InAlO3 [P63/mmc] by r2SCAN → hole effective mass mh* harmonically averaged over directions 1.488 m₀
ScBN2 [R-3m] by PET-OMat-S (machine-learned potential) → formation enthalpy -0.29 eV/atom
ordered W0.5Mo0.5O3, atomically thin sheet, uniaxial strain εyy = -2%, y in-plane and ⊥ shortest lattice vector by PBE → hole effective mass mh* harmonically averaged over directions 1.168 m₀, E_strained − E_unstrained 4.056 meV per atom, 2D uniaxial stress σ (positive in tension) -3.424 N/m
InGa3Al2N6 [R3], (0001) biaxial strain, ε = -1.5% by PBEsol → electron effective mass m* 0.20 m₀
3R-MoTe2 [R3m] by r2SCAN+rVV10 → volume per atom 25.8 Å³ per atom; vs expt.: MoTe2 (P63/mmc): volume = 24.96 Å³/atom (diffraction)
β-LiAl, uniaxial strain ε = +3% along [001] by WC → electronic DOS in a window of about ±0.2 eV centered on the Fermi energy 0.173 states/eV per atom, mean carrier speed at the Fermi energy 5.883 10⁵ m/s
ScAlO3 [I4/mcm] by PBEsol (remark: doubtful) → hole effective mass mh* harmonically averaged over directions 1.093 m₀
MgAuSn [F-43m], same cell size and shape as MgCuSn by PW91 → electronic DOS in a window of about ±0.2 eV centered on the Fermi energy 0.323 states/eV per atom, mean carrier speed at the Fermi energy 10.52 10⁵ m/s
HfZr3N4 [P4/mmm] by optB88-vdW (remark: doubtful: it includes the strain energy of another functional's geometry) → formation enthalpy -1.97 eV/atom
antifluorite Mg2Sn [Fm-3m], pressure: 3 GPa by PBE → frequency of the lowest Γ-point optical mode (negative values denote imaginary frequencies) 205.6 cm^-1
Na6CS [P-6m2] by PBEsol → mass density 1.785 g/cm^3, mean distance to the closest neighbouring atom 2.643 Å, a-axis lattice constant 4.779 Å, lattice parameter c 8.562 Å, avg. NN distance at the S site (11 neighbors) 3.078 Å
KTaO3 [Pm-3m], (001) biaxial strain, ε = -2% by PBE (remark: without LO-TO splitting) → highest Γ-point phonon frequency 576 cm^-1; vs expt.: unstrained KTaO3 (Pm-3m): highest zone-centre phonon = 546 cm⁻¹ (single crystal, 300 K, hyper-Raman scattering)
ordered Sc0.6Al0.4N [C2/m], (100) biaxial strain, ε = -1.5% by LDA → computed band gap Eg 0.26 eV
cubic perovskite BaTiO3 by PBEsol (remark: doubtful) → hole effective mass mh* harmonically averaged over directions 1.098 m₀
Al3GaN4 [Pm-3m], +0.75% biaxial strain in the (001) plane by LAK → E_strained − E_unstrained 1.048 meV per atom, avg. in-plane stress (+ = tension) 3.345 GPa
In2AlP2Bi [P3m1] by PBEsol → electronic DOS in a window of about ±0.2 eV centered on the Fermi energy 0.208 states/eV per atom
MnS2 [Pa-3], uniaxial strain ε = -2.25% along [111] by LAK → magnetization M 0.33 Bohr magnetons per atom
CdPbO2, atomically thin sheet, biaxially strained in plane by +2% by PBEsol → hole effective mass mh* harmonically averaged over directions 0.535 m₀, E_strained − E_unstrained 6.193 meV per atom, mean in-plane 2D stress (positive = tensile) 1.176 N/m
AlCd2InO5 [P63/mmc] by PBE0 → computed band gap Eg 2.39 eV
LaNbO4 [P2/c], same cell size and shape as YNbO4 by MACE-MPA-0 (machine-learned potential) → Hill-averaged shear modulus GH 64.90 GPa, isotropic Young's modulus in the Voigt–Reuss–Hill (VRH) scheme 176.0 GPa, νH 0.356, longitudinal sound velocity vl (polycrystalline) 6.723 km s⁻¹, shear sound speed (polycrystalline) 3.177 km s⁻¹, ΘD (elastic) 455.8 K
Cu2MgHfS4 [P-3m1] by PBE → mass density 4.502 g/cm^3, mean distance to the closest neighbouring atom 2.235 Å, a-axis lattice constant 3.701 Å, lattice parameter c 14.24 Å, avg. NN distance at the Hf site (6 neighbors) 2.585 Å
WVS2Se2 [P-6m2] by rev-vdW-DF2 → electronic DOS in a window of about ±0.2 eV centered on the Fermi energy 0.272 states/eV per atom, spin polarization near the Fermi level -5.78 %, largest local spin magnetic moment μ_spin 0.766 μ_B
PbBiSbTe4 [I-4m2], pressure: 3 GPa by r2SCAN → computed band gap Eg 0.00 eV
Li2MnF6 [P-3m1] by MACE-MPA-0 (machine-learned potential) → volume per atom 10.9 Å³ per atom; vs expt.: volume = 10.44 Å³/atom (diffraction)
AgCu2Co2 [R3m] by PBE → mean ρ0 × λ over crystal directions 7.478 10⁻¹⁶ Ω m², ρλ perpendicular to the c-axis 6.772 10⁻¹⁶ Ω m², out-of-plane (c-axis) ρλ product 9.445 10⁻¹⁶ Ω m²
MoCr3O8 [P2/m], -2.4% uniaxial strain along [001] by PET-OMat-S (machine-learned potential) → E_strained − E_unstrained 2.068 meV per atom, uniaxial stress σ (positive in tension) -2.643 GPa
TiMoC [R3m] by MACE-MPA-0 (machine-learned potential) → formation enthalpy -0.46 eV/atom
wurtzite CrSe by r2SCAN → electronic DOS in a window of about ±0.2 eV centered on the Fermi energy 0.689 states/eV per atom, mean carrier speed at the Fermi energy 3.194 10⁵ m/s, spin polarization near the Fermi level 100 %, largest local spin magnetic moment μ_spin 3.871 μ_B; vs expt.: CrSe (P63/mmc): ordered moment = 2.9 μB (powder, for Cr, in the basal plane, neutron diffraction)
K3Fe2F7 [I4/mmm] by PBE+U → volume per atom 15.9 Å³ per atom
ordered Hg0.5Cd0.5Se [P3m1] by HSE06 → computed direct band gap 0.642 eV
HfSiS [P4/nmm] by PBEsol → volume per atom 16.1 Å³ per atom; vs expt.: volume = 16.52 Å³/atom (diffraction)
ordered CdSe0.5Te0.5 [P-4m2] by rev-vdW-DF2 → frequency of the lowest Γ-point optical mode (negative values denote imaginary frequencies) 39.73 cm^-1